Crystal; Space group; Case; Functional; Remark; Result; measured
rock-salt BaO; Fm-3m; -; DFT (PBEsol); -; bulk modulus 78 GPa; bulk modulus 75.4 GPa
Ga2Se2Te; I41md; -; MS-PBEl; doubtful; hole mass (harmonic mean over directions) 0.535 m_e; -
lead magnesium tin sulfide Pb2MgSn2S5; R-3m; -; PET-OMAD-S (machine-learned potential); -; "elastic constant C44 46.08 GPa; Poisson's ratio (Hill average) 0.295; longitudinal speed of sound in a polycrystal 4.010 km/s; transverse speed of sound in a polycrystal 2.160 km/s; elastic Debye temperature 251.7 K"; -
CdMnSe2; Cm; +0.8% biaxial strain in the (001) plane; mBJ; -; mean electron effective mass 0.26 m_e; -
Nb3Sn2 intermetallic; P4/mbm; -; DFT (r2SCAN); -; volume 19.8 Å³/atom; -
Cr5Sn intermetallic; Cmmm; -; SevenNet-l3i5 (machine-learned potential); -; lowest optical phonon at the zone centre (negative if imaginary) 93.62 cm⁻¹; -
Mg2ZnSe2Te; I-4m2; -; DFT (PBEsol); -; volume 27.0 Å³/atom; -
Ga2B3N4As; Imm2; -; SevenNet-l3i5 (machine-learned potential); doubtful: it includes the strain energy of another functional's geometry; formation energy -0.43 eV/atom; -
calcium nickel oxide Ca2NiO4; I4/mmm; magnetic moments reversed on every other (101) plane; DFT (PBEsol); -; net magnetic moment 0.00 μB/atom; -
BaAlInPo4; P422; -; DFT (r2SCAN); -; "hole mass (harmonic mean over directions) 0.241 m_e; median energy of the optical transitions 3.842 eV; energy relative to the I222 order 2.796 meV/atom"; -
MnGe2SSe2; Imm2; -; optB88-vdW; doubtful: the gap is so narrow that the bands may be crossed or inverted; calculated band gap 0.03 eV; -
Sn3Se2Te; P-3m1; initially P-3m1; rev-vdW-DF2; -; volume 28.9 Å³/atom; -
beryllium cadmium magnesium sulfide Be3CdMg3S7; R3m; -; DFT (r2SCAN); -; "density 2.677 g/cm³; mean distance to the nearest neighbour 2.243 Å; lattice constant a 3.766 Å; lattice constant c 66.17 Å; mean distance from the Mg site to its 4 nearest neighbours 2.395 Å"; -
SnGe3Si10; R3m; -; PET-OMat-S (machine-learned potential); -; volume 22.0 Å³/atom; -
C3H6N8; P-1; under an applied pressure of 1.5 GPa; DFT (r2SCAN); doubtful; hole mass (harmonic mean over directions) 3.116 m_e; -
C4H11NO2Se; Pmn21; lattice parameters set to C4H11NO2S values; r²SCAN+rVV10; -; calculated band gap 4.70 eV; -
ordered PbS0.5Se0.5; R3m; -; r²SCAN+rVV10; -; "shear modulus (Hill average) 14.88 GPa; Young's modulus (Hill average) 39.34 GPa; elastic constant C11 65.14 GPa; elastic constant C12 32.57 GPa; elastic constant C13 22.62 GPa"; -
Rb2MoOCl5; I4mm; lattice parameters set to Cs2MoOCl5 values; DFT (PBEsol); -; net magnetic moment 0.11 μB/atom; -
magnesium nitride Mg2N; R-3m; -; rVV10; -; lowest optical phonon at the zone centre (negative if imaginary) 265.7 cm⁻¹; -
TiMn2Fe5 intermetallic; I4/mmm; under an applied pressure of 10 GPa; DFT (PBEsol); doubtful; net magnetic moment 0.47 μB/atom; -
yttrium lead silicide Y2PbSi; Amm2; lattice parameters set to Y2SiGe values; DFT (r2SCAN); -; "density of states within about 0.2 eV of the Fermi level 0.413 states/eV per atom; mean Fermi velocity 5.306 10⁵ m/s; shear modulus (Hill average) 63.53 GPa; Young's modulus (Hill average) 163.8 GPa; Poisson's ratio (Hill average) 0.289; longitudinal speed of sound in a polycrystal 5.259 km/s"; -
C3H9In; P42/n; under an applied pressure of 3 GPa; rVV10; -; "lattice constant a 12.22 Å; lattice constant c 5.850 Å; density 2.430 g/cm³; mean distance to the nearest neighbour 1.177 Å; shortest distance from H to its first shell of neighbours 1.090 Å; longest distance from H to its first shell of neighbours 1.097 Å"; C3H9In (P42/n) at ambient pressure: a = 13.045, c = 6.278 Å (100 K, diffraction)
indium telluride InTe2; P-3m1; -; EV93; -; "density of states within about 0.2 eV of the Fermi level 0.598 states/eV per atom; mean Fermi velocity 6.911 10⁵ m/s"; -
V6RhPd intermetallic; Pm-3; -; DFT (r2SCAN); -; bulk modulus 223 GPa; -